crystal; space group; observed; functional; result
Bi3FeO6; Cmc21; -; DFT (r2SCAN); magnetization M 0.0 μ_B/atom
Sr7Mn4SnSb4O24; P1; -; hybrid DFT (HSE06); theoretical band-gap energy 2.2 eV
Ba2YInSe5; Cmc21; band gap 2.31 eV (powder, diffuse reflectance); r2SCANh; theoretical band-gap energy 2.2 eV
La36W5AsO72; P-1; -; hybrid DFT (HSE06); theoretical band-gap energy 0.9 eV